{"compound": "NiAs-type aluminum arsenide", "system": "-2% biaxial strain in the (0001) plane", "method": "AM05", "V/N [Å3/atom]": 17.6, "observed": "unstrained AlAs (F-43m): volume 22.67 Å³/atom (diffraction)"}
{"compound": "InCuO", "space_group": "P21/m", "method": "SevenNet-0 (machine-learned potential)", "remark": "doubtful: it relaxed to a cell whose proportions differ from the given one's by over 8%", "V/N [Å3/atom]": 16.7}
{"compound": "monoclinic Co2Ag2CuRu", "space_group": "C2/m", "method": "PBEsol", "V/N [Å3/atom]": 13.5}
{"compound": "CsPbI2Br", "space_group": "Pmmm", "method": "PBEsol+D3(BJ)", "V/N [Å3/atom]": 41.3, "observed": "CsPbI2Br (P21/m): volume 48.16 Å³/atom (295 K, diffraction)"}
{"compound": "monoclinic MgCuInTe3", "space_group": "Cm", "method": "LDA", "V/N [Å3/atom]": 29.7}
{"compound": "triclinic C12H8N2Te4", "space_group": "P-1", "method": "rVV10", "V/N [Å3/atom]": 13.2}
{"compound": "tetragonal Fe7Pd9", "space_group": "I4/mmm", "system": "+0.5% biaxial strain in the (110) plane", "method": "PBEsol", "remark": "not the ground state", "V/N [Å3/atom]": 13.5}
{"compound": "TiNbW2Al12", "space_group": "Pmmm", "system": "+1% uniaxial strain along [100]", "method": "r2SCAN", "V/N [Å3/atom]": 15.3}